We ran GFN1-xTB (tight binding) on W [Pm-3n] (-2% uniaxial strain along [111]) and found that its average volume per atom is 17.7 Å^3/atom. Experimentally, unstrained W (Pm-3n) has a volume of 16.42 Å³/atom (diffraction).

When SrPtCuGe2 [I-4m2] is calculated with r2SCAN meta-GGA, the theoretical density is 8.462 g/cm³, the mean nearest-neighbour (NN) spacing is 2.665 Å, the a-axis lattice constant is 4.323 Å, the c lattice constant is 10.32 Å and the average Pt-site bond length (4 nearest neighbors) is 2.499 Å.

We ran DFT (PBEsol) on NbVPd6 [P-6m2] and found that its formation energy is -0.35 eV per atom.

When SnSb4Se7 [P-3m1] is calculated with BEEF-vdW, the average volume per atom is 29.7 Å^3/atom.

When WMo11 [Immm] is calculated with EAM (force field), the average volume per atom is 15.7 Å^3/atom.

When Ga2IBr [C2/m] (-1.6% biaxial strain in the (001) plane) is calculated with HSE06+D3, the theoretical minimum vertical band gap is 1.492 eV, the energy relative to the unstrained structure is 3.429 meV per atom and the average of the two in-plane principal stresses (tension taken as positive) is -0.941 GPa.

When PdTa2Te5Se [Cm] is calculated with optB86b-vdW (remark: doubtful: it includes the strain energy of another functional's geometry), the formation energy is -0.37 eV per atom.

When MgBe3Se4 [P-43m] is calculated with DD-r2SCANH, the theoretical band gap is 4.14 eV.

When Hf4Mo [Fmmm] is calculated with HSEsol, the theoretical band gap is 0.00 eV.

We ran DFT-LDA on VMnCoPt [Pmmm] and found that its bulk modulus B is 273 GPa.

When Pd5Al [Cmmm] is calculated with DFT (PBEsol), the formation energy is -0.45 eV per atom.

We ran DFT-LDA on Ba6Bi3O2 [I4/mmm] and found that its DOS within ~0.4 eV of E_F is 0.622 states/eV per atom.

When Zr4Mo4SiGe3 [Pm] is calculated with HISS, the theoretical band gap is 0.00 eV.

We ran HSEsol on Ba3Al2In4 [C2/m] (on the lattice of Sr3Al2In4) and found that its theoretical band gap is 0.00 eV.

When Mg3Sn2S3Te2 [R3m] is calculated with PET-OMAD-S (machine-learned potential) (remark: without LO-TO splitting), the top zone-centre optical mode is 306 cm-1.

We ran PBEsol+DMFT on ZrMnGe [I4/mmm] (+2.25% uniaxial strain along [001], other dimensions held) and found that its maximum dynamically screened moment of a d shell in the paramagnetic state is 2.241 μ_B and its maximum equal-time d-shell moment is 2.834 μ_B.

We ran LAK on Sn4SiGe3 [R3m] and found that its theoretical band gap is 0.00 eV.

We ran DSH+SOC on C10H10F6IN2P [C2/m] and found that its theoretical minimum vertical band gap is 6.840 eV.

We ran r2SCAN meta-GGA on ScSiO [R-3m] and found that its formation energy is -2.26 eV per atom.

We ran rVV10 on C2I4O2Pt2 [C2/c] (-2.25% biaxial strain in the (001) plane) (remark: doubtful) and found that its m_h* (harmonic average over directions) is 1.951 m0.

When Ga3BP2Sb2 [Cm] (+4.5% shear strain between [100] and [010]) is calculated with WC, the DOS within ~0.2 eV of E_F is 0.055 states/eV per atom.

We ran r2SCAN+D3(BJ) on Sn2PtS6 [C2/m] (-1.5% biaxial strain in the (001) plane) and found that its average volume per atom is 21.2 Å^3/atom.

We ran r2SCAN meta-GGA on BaAg2ZnPb [Imm2] and found that its DOS within ~0.2 eV of E_F is 0.360 states/eV per atom.

When NiAg2Cu2Ir2 [P1] (P1 order with 68% unlike pairs) is calculated with WC (remark: doubtful: it includes the strain energy of another functional's geometry), the energy per atom referenced to the Cm-ordered phase with 82% unlike pairs is -24.56 meV per atom.

We ran HSE06 hybrid DFT on As2SnTeSe4 [P1] and found that its theoretical minimum vertical band gap is 1.690 eV.

We ran DFT (PBEsol) on VCo3 [P63/mmc] (-3% biaxial strain in the (0001) plane) (remark: doubtful: the average over energy may be far from the value at the Fermi level itself, and can even change the other way) and found that its DOS within ~0.4 eV of E_F is 0.958 states/eV per atom.

When CoCuP [F-43m] (on the lattice of CoCuAs) is calculated with r2SCAN+rVV10, the net magnetization is 0.51 μB per atom.

We ran PET-MAD-S 1.6 (machine-learned potential) on In8Al2N8BiSb [Pm] and found that its arithmetic mean of the Voigt and Reuss shear moduli is 32.84 GPa, its E_VRH is 88.93 GPa, its Voigt-Reuss-Hill Poisson ratio ν_VRH is 0.354, its isotropic aggregate V_P is 4.684 km s⁻¹, its v_t (polycrystal) is 2.226 km s⁻¹ and its Debye characteristic temperature from elastic data is 285.9 K.

When SrNi3O4 [Cmmm] is calculated with r2SCAN meta-GGA, the theoretical density is 5.245 g/cm³, the mean nearest-neighbour (NN) spacing is 1.959 Å, the a-axis lattice constant is 5.342 Å, the unit cell dimension b is 10.74 Å, the c lattice constant is 3.615 Å and the average Ni-site bond length (4 nearest neighbors) is 1.875 Å.

We ran SCAN+rVV10 on Cu4Ag2Al9 [C2/m] (remark: doubtful: it includes the strain energy of another functional's geometry) and found that its energy relative to the ordered C2 structure is 3.436 meV per atom.

When SiSSe [P21/c] (+1% uniaxial strain along [001]) is calculated with rev-vdW-DF2, the theoretical band gap is 2.50 eV.

We ran r2SCAN meta-GGA on SrPtO3 [P6322] and found that its average volume per atom is 15.4 Å^3/atom.